Calculated properties

| Formula | Symmetry | System | Functional | Remark | Result | experiment |
|---|---|---|---|---|---|---|
| SrAg5 | P6/mmm, hexagonal | - | DFT (LDA) | - | volume 20.2 Å^3/atom | volume 21.47 Å³/atom (diffraction) |
| Fe3Cu | I4/mmm, tetragonal | - | MACE-MPA-0 (machine-learned potential) | - | volume 11.8 Å^3/atom | - |
| La2PTe | P4/mmm | - | SCAN | doubtful: it includes the strain energy of another functional's geometry | formation enthalpy -1.74 eV/atom | - |
| Ag2B | Pnnm, orthorhombic | at the lattice parameters of Pd2B | DFT (r2SCAN) | - | average nearest-neighbour interatomic distance 2.099 Å; average distance from the Ag site to its 3 nearest neighbors 2.134 Å | - |
| RbTlS | R3m | - | revTPSS | doubtful: it includes the strain energy of another functional's geometry | formation enthalpy -0.69 eV/atom | - |
| AlN | R3m | - | HSE06+BSE | - | BSE refractive index at 589 nm 2.174 | AlN (P63mc): refractive index 2.11 (at 1550 nm, 300 K) |
| RuB2 | Pmmn | +0.5% biaxial strain in the (100) plane | vdW-DF-cx | - | volume 9.0 Å^3/atom | unstrained RuB2 (Pmmn): volume 8.97 Å³/atom (diffraction) |
| Ti4RuPd | P4/mmm, tetragonal | - | DFT (r2SCAN) | - | theoretical density 7.126 g/cm^3; average nearest-neighbour interatomic distance 2.690 Å; unit cell dimension a 3.076 Å; c lattice constant 9.823 Å; average distance from the Pd site to its 12 nearest neighbors 2.844 Å | - |
| fluorite-type strontium bromide | - | - | revPBE0 | - | calculated E_g 6.11 eV | - |
| HgSnN2 | I-42d | on the lattice of CdSnN2 | DFT (PBEsol) | without LO-TO splitting | highest-frequency Γ mode without LO–TO splitting 678 cm⁻¹ | - |
| NaLi2Ac3Sb3H3 | R3, rhombohedral | - | DFT (PBEsol) | - | formation enthalpy -0.85 eV/atom | - |
| MgCdHgSeTe2 | P1, triclinic | - | DFT (LDA) | doubtful: it includes the strain energy of another functional's geometry | enthalpy of mixing ΔH_mix from the Cm end members Cd2HgSeTe2 and Mg2HgSeTe2 -8.197 meV atom⁻¹ | - |
| RhIn2 | Fm-3m, cubic | at the lattice parameters of AuIn2 | DFT (LDA) | - | lowest q = 0 optical phonon frequency ν_opt (minus sign if imaginary) 117.2 cm⁻¹ | - |
| Ba2SrCu3O6 | C2/m, monoclinic | (100) in-plane biaxial strain of +2.4% | PET-OMAD-S (machine-learned potential) | without LO-TO splitting | highest-frequency Γ mode without LO–TO splitting 404 cm⁻¹ | - |
| ZnWSe4 | C2/c | - | r²SCAN+rVV10 | - | average DOS within approximately ±0.4 eV of the Fermi level 0.231 states/eV per atom | - |
| YTiPt4Al2 | P-6m2, hexagonal | - | DFT (r2SCAN) | - | volume 17.3 Å^3/atom | - |